Calculated properties

2H-SnS$_2$ (P-3m1, trigonal) by B3LYP -> calculated smallest direct gap 2.877 eV [observed: smallest direct gap 2.88 eV (CdI2 type (C6), direct transition, optical absorption)]
PbCl2-type CaF$_2$, uniaxial ε_[010] = -3%, ε$_⊥$ = 0 by DFT (r2SCAN) -> calculated smallest direct gap 8.689 eV [observed: unstrained CaF2 (Fm-3m): smallest direct gap 12.1 eV (far-UV reflectance)]
orthorhombic AlBP$_2$ (Pmma, orthorhombic) by rev-vdW-DF2 -> density of states within about 0.2 eV of the Fermi level 0.034 states/eV per atom
orthorhombic ordered PbS$_{0.375}$Se$_{0.625}$ (Pmm2, orthorhombic) by DFT (r2SCAN) -> formation energy -0.7 eV/atom
monoclinic Ti$_7$TaSiC$_3$ (Cm, monoclinic) by PET-OMAD-S (machine-learned potential) (remark: without LO-TO splitting) -> highest zone-center phonon 677 cm-1
Cs2HgSe (Fm-3m), on the lattice of Cs2HgTe by DFT (PBEsol) (remark: doubtful) -> Poisson's ratio (Hill average) 0.231
LiCuBr2, sheet, -0.5% uniaxial strain in its plane, at right angles to a shortest lattice vector by DFT (PBE) (remark: doubtful: the reference from which the result counts may be unsound) -> ionization potential 5.5 eV
ordered GeSe$_{0.5}$Te$_{0.5}$, 2D sheet by LDA+SOC -> hole mass (harmonic mean over directions) 0.234 m_e
orthorhombic niobium vanadium phosphide (NbVP$_2$) (Imm2, orthorhombic) by SCAN (remark: doubtful: it includes the strain energy of another functional's geometry) -> formation energy -0.9 eV/atom
rhombohedral yttrium scandium bismuth oxide (Y$_2$ScBiO$_6$) (R3, rhombohedral) by SevenNet-0 (machine-learned potential) -> shear modulus (Hill average) 47.71 GPa, Young's modulus (Hill average) 128.0 GPa, elastic constant C11 226.1 GPa, elastic constant C12 130.6 GPa, elastic constant C13 98.97 GPa, elastic constant C33 149.0 GPa
trigonal vanadium molybdenum nitride (VMoN$_2$) (P3m1, trigonal) by SevenNet-l3i5 (machine-learned potential) -> bulk modulus 305 GPa
vanadium selenide (VSe$_2$), 2D sheet by DFT (PBEsol) (remark: doubtful) -> magnetic moment 0.1 μB/atom
rhombohedral ordered In$_{0.25}$Ga$_{0.25}$Sc$_{0.5}$N (R3m, rhombohedral), biaxial ε$_∥$ = -1.5%, (0001) plane by CHGNet 0.3.0 (machine-learned potential) -> energy relative to the unstrained cell 3.719 meV/atom, mean in-plane stress, positive in tension -2.845 GPa
hexagonal ordered Ta$_{0.5}$Nb$_{0.5}$C (P-6, hexagonal) by revTPSS (remark: doubtful: it includes the strain energy of another functional's geometry) -> formation energy -0.2 eV/atom
hexagonal niobium phosphide (NbP) (P-6m2, hexagonal) by DFT (PBEsol) -> transverse speed of sound in a polycrystal 4.246 km/s, elastic Debye temperature 562.2 K
trigonal Na$_3$Cl$_2$I (P-3m1, trigonal), biaxial ε$_∥$ = +2.4%, (0001) plane by DFT (PBE) -> lowest optical phonon at the zone centre (negative if imaginary) 54.79 cm⁻¹, mean electronic relative permittivity 2.803